First-principles data

Within PET-MAD-S 1.6 (machine-learned potential), Al₄NP₂As [R3m] is found to have a formation energy per atom of -0.6 eV/atom.

Within BLYP, Fe3CoPt2 [P3m1] is found to have a computed band gap Eg of 0.0 eV.

Within WC, La₃TiSc₂O₉ [Cmmm] is found to have a density of states N(E) averaged over approximately EF ± 0.4 eV of 0.455 states/eV per atom, a spin polarization near the Fermi level of 15.08 % and a largest atomic spin magnetic moment of 0.260 μB.

Within PET-OMAD-S (machine-learned potential), Ti₃C₂Ge MAX phase is found to have a cell volume per atom of 12 Å3/atom.

SrBiO2I [Cmcm] (-1% uniaxial strain along [100]) was studied in PBEsol+D3, where its computed direct band gap equals 3.188 eV.

Within optB88-vdW, ReSTe [P-3m1] is found to have a cell volume per atom of 22 Å3/atom. When ReSTe (F-43m) is measured, the volume is 21.19 Å³/atom (diffraction).

Within GGA-PBE, CaLaAg₄Ge₄ [C2/m] is found to have an avg. NN distance at the Ag site (4 neighbors) of 2.672 Å.

KLaCrO₃ [C2] (biaxial ε∥ = +2.4%, (001) plane) was studied in PBE+U, where its largest atomic spin magnetic moment equals 3.413 μB.

Within r²SCAN, KNaI₂ [R-3m] ((0001) biaxial strain, ε∥ = +3%, ε⊥ = 0) is found to have a strain energy per atom of 6.187 meV/atom and a mean in-plane normal stress in the tension-positive convention of 0.817 GPa.

CdSc2O4 [Fd-3m] was studied in GGA-PBEsol, where its me* equals 0.35 mₑ.

Sc4InN5 [R-3m] was studied in r²SCAN, where its cell volume per atom equals 12 Å3/atom.

Within GGA-PBEsol, antifluorite Rb₂O is found to have a G_Hill of 10.00 GPa, a Young's modulus (Voigt–Reuss–Hill average) of 26.74 GPa, a second-order elastic constant C11 of 63.27 GPa, a second-order elastic constant C12 of 9.28 GPa and a second-order elastic constant C44 of 4.38 GPa.

rock-salt InN [Fm-3m] was studied in GGA-PBEsol, where its G_Hill equals 105.8 GPa, its Young's modulus (Voigt–Reuss–Hill average) equals 265.9 GPa, its second-order elastic constant C11 equals 292.0 GPa, its second-order elastic constant C12 equals 126.6 GPa, its second-order elastic constant C44 equals 124.8 GPa and its ν (Hill average) equals 0.256.

CO2 [P6222] (at 9 GPa) was studied in r²SCAN, where its cell volume per atom equals 8 Å3/atom. Experiment gives CO2 (Pa-3) at ambient pressure a volume of 14.82 Å³/atom (150 K, diffraction).

Ag₂Al₃ [P-3m1] was studied in GGA-PBE, where its density ρ equals 5.404 g/cm³, its nearest-neighbor distance averaged over all atoms equals 2.615 Å, its cell parameter a equals 4.393 Å, its cell length c equals 5.455 Å and its d_avg (Al site to first-shell neighbours) equals 2.878 Å.

Within PET-OMat-S (machine-learned potential), WSiC2 [P3m1] (P3m1 order with 38% unlike pairs) is found to have a compression modulus of 216 GPa.

Within HSE06@PBE, In₂GaAlO₆ [Cm] is found to have a computed direct band gap of 3.562 eV.

CdInS₂Cl [P2/m] was studied in MACE-MPA-0 (machine-learned potential), where its lowest zone-center optical phonon frequency (negative if imaginary) equals -28.30 1/cm.

Within GGA-PBEsol, TiSi₂C₃ [P3m1] (under 10 GPa) is found to have a density of states N(E) averaged over approximately EF ± 0.2 eV of 0.327 states/eV per atom.

Ga₃AlO₆ [Cm] was studied in HSE06@PBE, where its computed band gap Eg equals 4.2 eV. In experiments on Al0.5Ga1.5O3 (alloy, monoclinic beta, C2/m), the band gap is 5.15 eV (film, XPS energy loss onset).

SnGeSi₃ [R3m] was studied in MACE-MPA-0 (machine-learned potential), where its compression modulus equals 73 GPa.

Ca2Fe7AsP3 [Pmn21] was studied in GGA-PBE, where its formation energy per atom equals -0.5 eV/atom.

ZrTiCo₂Sb₂ [P-4m2] was studied in r2SCAN+rVV10, where its formation energy per atom equals -0.7 eV/atom.

Within GFN1-xTB (tight binding), SnSi₃CGe₃ [Cm] (+1.2% [001] uniaxial strain) is found to have a computed band gap Eg of 0.0 eV.